Q: What does DFT (LDA) give for SnCSi6 (space group P-42m)?
A: The density ρ is 3.425 g/cm^3, the ⟨dNN⟩ is 2.139 Å, the mean bond length at the Sn site for 4-fold coordination is 2.485 Å and the mean bond length at the C site for 4-fold coordination is 1.988 Å.

Q: What does DFT-PBE give for orthorhombic Ti2ZrN3 (space group Immm)?
A: The density ρ is 6.022 g/cm^3, the ⟨dNN⟩ is 2.143 Å, the unit-cell parameter a is 3.092 Å, the b-axis lattice constant is 4.397 Å, the unit cell dimension c is 9.287 Å and the mean bond length at the Zr site for 6-fold coordination is 2.227 Å.

Q: What does PBE+D3(BJ) give for monoclinic Sb4SeS3I4 (space group Pm)?
A: The density ρ is 5.519 g/cm^3, the ⟨dNN⟩ is 2.738 Å, the unit-cell parameter a is 8.485 Å, the b-axis lattice constant is 4.069 Å, the unit cell dimension c is 10.19 Å and the ∠(a, c) of the conventional cell is 90.61 deg.

Task: estimate the DFT-PBE result for akimotoite (MgSiO3).
Answer: density ρ 3.686 g/cm^3, ⟨dNN⟩ 1.829 Å, unit-cell parameter a 4.782 Å, unit cell dimension c 13.70 Å and mean bond length at the Si site for 6-fold coordination 1.815 Å
Experimentally, MgSiO3 (R-3) has a density of 3.8 g/cm³ (akimotoite) and a = 4.729, c = 13.559 Å (diffraction).